DFT results

| crystal | symmetry | case | measured | method | remark | result |
|---|---|---|---|---|---|---|
| monoclinic Li2BiSbS4 | P2/m | - | - | SevenNet-0 (machine-learned potential) | - | heat of formation -0.7 eV/atom |
| tetragonal TiSiC2 | P-4m2 | - | - | HSE06 | - | computed E_g 1.6 eV |
| trigonal SrMg2N2 | P-3m1 | uniaxially strained by -0.75% along [1-100] | - | OFR2 | - | computed lowest direct bandgap 2.029 eV |
| orthorhombic CoNi3Cu2Sn2 | Fmmm | - | - | GGA-PBEsol | - | mean atomic volume 13 Å³ per atom |
| monoclinic Na3LiSr2O4 | Cm | -2% (100) biaxial strain | - | r²SCAN | - | mean atomic volume 14 Å³ per atom |
| orthorhombic In4GaP4Sb | Imm2 | under an applied pressure of 3 GPa | - | PET-MAD-S 1.6 (machine-learned potential) | without LO-TO splitting | top zone-centre optical mode 352 cm⁻¹ |
| tetragonal Zr2Sn | I4/mcm | - | - | MACE-MPA-0 (machine-learned potential) | without LO-TO splitting | top zone-centre optical mode 172 cm⁻¹ |
| tetragonal TaPt3Zn2 | P4/mmm | - | - | r²SCAN | - | mean atomic volume 15 Å³ per atom |
| monoclinic ZnSnSb2 | Cm | - | - | HSE06 | - | DOS near E_F (about ±0.4 eV) 0.073 states/eV per atom |
| CsLi2AsBr6 | R-3 | - | - | r²SCAN | - | volumetric mass density 3.377 g cm⁻³; average nearest-neighbor distance 2.771 Å; a 6.783 Å; unit cell dimension c 25.96 Å; average nearest-neighbor distance at the 6-coordinate As site 2.663 Å |
| tetragonal Re2CoZn | P4mm | using the Mn2CoZn cell parameters | - | HSE06 | - | DOS near E_F (about ±0.2 eV) 0.579 states/eV per atom; average Fermi velocity 2.863 10⁵ m/s |
| monoclinic Rb2TeSOF4 | Cm | - | - | GGA-PBEsol | - | mean atomic volume 20 Å³ per atom |
| tetragonal Sc3Co2Ga | P4/mmm | - | - | r²SCAN | - | DOS near E_F (about ±0.2 eV) 0.373 states/eV per atom; largest atomic spin magnetic moment 1.349 Bohr magnetons |
| trigonal Li2Nb2Se3O | P3m1 | - | - | HSE06 | - | heat of formation -1.4 eV/atom |
| Mg3CdAs8 | C222 | - | - | GGA-PBEsol | - | bulk modulus B_0 42 GPa |
| monoclinic Fe4CoNiB4 | C2/m | - | - | GGA-PBEsol | - | bulk modulus B_0 263 GPa |
| cubic Ta3Ir | Pm-3n | - | - | PET-OMAD-S (machine-learned potential) | - | bulk modulus B_0 237 GPa |
| α-Sr2VO4 | I4/mmm | - | highest zone-centre phonon 605 cm⁻¹ (polycrystal, 280 K, Lorentz fit to infrared reflectivity) | GGA-PBEsol | without LO-TO splitting | top zone-centre optical mode 577 cm⁻¹ |
| T′-La2CuO4 | - | +2% (110) biaxial strain | - | HSE06 | - | computed E_g 0.0 eV |
| tetragonal Mo3GeSi2 | P4/mmm | - | - | GGA-PBEsol | - | ρ_0λ along c 6.509 10⁻¹⁶ Ω m² |
| monoclinic VNi5 | C2/m | [001] axis strained by +1.5%, remaining dimensions unchanged | - | LDA | - | DOS near E_F (about ±0.2 eV) 1.053 states/eV per atom |
| triclinic Mg4Sn3GeSb8 | P1 | - | - | GGA-PBEsol | - | m_e* 0.05 m_e |
| orthorhombic Ta6Cr2FeCo3 | Immm | - | - | r²SCAN | - | lowest zone-center optical phonon frequency (negative if imaginary) 99.37 cm⁻¹ |
| cubic Mg2AuAg | Fm-3m | - | - | PET-OMAD-S (machine-learned potential) | - | heat of formation -0.4 eV/atom |
| cubic Ba2ScTiO6 | Fm-3m | - | - | LDA | without LO-TO splitting | top zone-centre optical mode 749 cm⁻¹ |
| tetragonal Rb2TeO2F4 | I4/m | uniaxially strained by -2.4% along [001] | - | MS-PBEl | - | computed lowest direct bandgap 3.666 eV |
| orthorhombic Sc4Bi3Te | Cmmm | - | - | LDA | - | mean atomic volume 25 Å³ per atom |
| monoclinic MgZnHfTiN4 | P2/m | - | - | MACE-MPA-0+D3(BJ) (machine-learned potential) | - | mean atomic volume 10 Å³ per atom |
| trigonal NaCaLaBr6 | P3 | - | - | HSE06 | - | bulk modulus B_0 33 GPa |
| orthorhombic Cs4Br2IClF4 | Amm2 | - | - | LDA | - | maximum zone-centre vibrational frequency of the computational cell 342.0 cm⁻¹ |
| rhombohedral BaAlGaB2O7 | R3 | - | - | AM05 | - | computed lowest direct bandgap 4.584 eV |
| Cs2TiBr5I | I4mm | +1% biaxial strain in the (110) plane, other dimensions held | - | r²SCANh+SOC | - | computed E_g 1.9 eV |